DFT results

Q: What does PBEsol give for tetragonal ordered Hf0.25Zr0.75GaSb in I4mm, tetragonal?
A: The heat of formation is -0.48 eV/atom.

Q: What does PBEsol give for tetragonal MgAg2SnTe4 in I-4, tetragonal?
A: The average volume per atom is 32.6 Å^3/atom.

Task: estimate the PBEsol result for hexagonal LaTi3 in P-6m2, hexagonal (remark: without LO-TO splitting).
Answer: highest phonon wavenumber at q = 0 (without LO–TO splitting) 247 cm-1

Task: estimate the PBEsol result for MgCN2 in R-3m (-2% uniaxial strain along [11-20]).
Answer: lowest Γ-point phonon frequency excluding acoustic modes (imaginary reported as negative) 253.8 cm-1, directionally averaged lattice thermal conductivity κL at 300 K 25.21 W/m·K, 300 K lattice thermal conductivity (LTC) transverse to the c axis 23.81 W/m·K and average κL at 300 K (isotopically pure) 25.99 W/m·K

Q: What does PBEsol give for tetragonal Zr3Sc3Ru2Pd4 in I4/mmm, tetragonal (-1.6% biaxial strain parallel to (110)) (remark: without LO-TO splitting)?
A: The highest phonon wavenumber at q = 0 (without LO–TO splitting) is 267 cm-1.

Q: What does PET-OMAD-S (machine-learned potential) give for tetragonal MgAg4P2 in P42/mnm, tetragonal?
A: The average volume per atom is 17.8 Å^3/atom.

Task: estimate the r²SCAN result for rhombohedral ordered In0.2Ga0.8As in R3m, rhombohedral.
Answer: theoretical band gap 0.43 eV
When In0.2Ga0.8As (alloy, F-43m) is measured, the band gap is 1.13 eV (film, 300 K, direct; epitaxial single crystal on (100) GaAs, n = 1e17-1e18 cm-3, electroreflectance).

Task: estimate the PBEsol result for hexagonal calcium zinc oxysulfide in P63mc, hexagonal.
Answer: average volume per atom 17.0 Å^3/atom

Task: estimate the HSE06+D3 result for trigonal bismuth sulfochloride in P3m1, trigonal.
Answer: theoretical Eg (direct) 2.473 eV
Experimentally, BiSCl (Pnma) has a band gap of 1.89 eV (experimental value quoted from Springer Materials).

Q: What does BEEF-vdW give for rhombohedral Al2HfN2 in R-3m, rhombohedral?
A: The lowest Γ-point phonon frequency excluding acoustic modes (imaginary reported as negative) is 177.0 cm-1.

Q: What does PET-MAD-S 1.6+D3(BJ) (machine-learned potential) give for trigonal AlSiP in P3m1, trigonal (-4.5% biaxial strain parallel to (0001))?
A: The strain energy per atom is 53.53 meV per atom and the mean in-plane stress (negative in compression) is -10.16 GPa.

Task: estimate the r2SCAN+D3(BJ)-ATM result for Al4GeHfO10 in Amm2 (at 2.5 GPa).
Answer: theoretical Eg (direct) 4.891 eV

Q: What does ωB97X give for monoclinic Cu2ZnSnS2Se2 in C2, monoclinic?
A: The average volume per atom is 22.0 Å^3/atom.

Q: What does r²SCAN give for Li4CuNBr2 in Immm (remark: doubtful)?
A: The hole eff. mass (directional harmonic avg.) is 1.092 m₀.

Q: What does SevenNet-l3i5 (machine-learned potential) give for tetragonal LaRuCoB2 in I-4m2, tetragonal?
A: The average volume per atom is 14.5 Å^3/atom.

Task: estimate the BEEF-vdW result for tetragonal ScZrGe in P4/nmm, tetragonal.
Answer: heat of formation -0.65 eV/atom